compound, symmetry, system, functional, remark, volume [Å³/atom], measured
Pt4PdNi7, P-1, -, EAM (force field), -, 12.3, -
CaLa2RhO6, R-3, -2.25% biaxial strain in the (0001) plane, r2SCAN, -, 13.3, -
Cr3Mo3Sn2, R-3, -, HSE06, -, 14.8, -
Co1 Ge1 Pt1 Si1, Pm, -, PBEsol, -, 13.7, -
Li2 Mg1 S4 Ti1, I4̄2m, -, HSE06, -, 21.2, -
Ca3 O14 Sc3 Sn2 Ta1, P321, at p = 6 GPa, r2SCAN, -, 13.4, -
Cr3 Mo3 Si2, R3̄, -, BLYP, -, 13.7, -
Ga5 In3 S3 Se5, P3m1, at p = 1 GPa, HSE06+D3, -, 24.7, -
MnFe2Pt9, P4/mmm, -, r2SCAN, not the ground state, 14.8, -
Fe2 Mn1 Si1, Fm3̄m, -1% (001) biaxial strain, LDA, -, 10.2, unstrained Fe2 Mn1 Si1 (Fm-3m): volume 10.92 Å³/atom (diffraction)
Ba2 Mg1 O6 U1, Fm3̄m, -, CHGNet 0.3.0 (machine-learned potential), -, 15.2, -
C2 Hg1 N2 O2, Cmce, -, r2SCAN+D3(BJ), -, 15.0, -
Hg4CdSe2Te3, R3m, -, MACE-MPA-0 (machine-learned potential), -, 34.5, -
Mn1 Sb2 Yb1, P4/nmm, ferromagnetic alignment, PBEsol, -, 21.8, -
Zr3S4Te2, P3m1, at 3 GPa, r2SCAN+D3(BJ), -, 23.5, -
ErCuGe, P63/mmc, -, PET-OMat-S (machine-learned potential), -, 18.7, -